Computed values

We ran GW (G₀W₀@r²SCAN) on ZnIn3AsTe4 (space group P1) (P1 order with 39% unlike pairs) and found that its calculated band-gap energy is 1.41 eV. We ran LDA on Pb4SiGe3 (space group R3m) and found that its calculated band-gap energy is 0.00 eV. When C15 YNi2 is calculated with GGA-PBEsol, the mean atomic volume is 14.7 Å3/atom. As measured, YNi2 (Fd-3m) has a volume of 15.43 Å³/atom (diffraction). We ran MACE-MPA-0 (machine-learned potential) on Bi2SeO6 (space group Ccce) and found that its heat of formation is -1.20 eV/atom.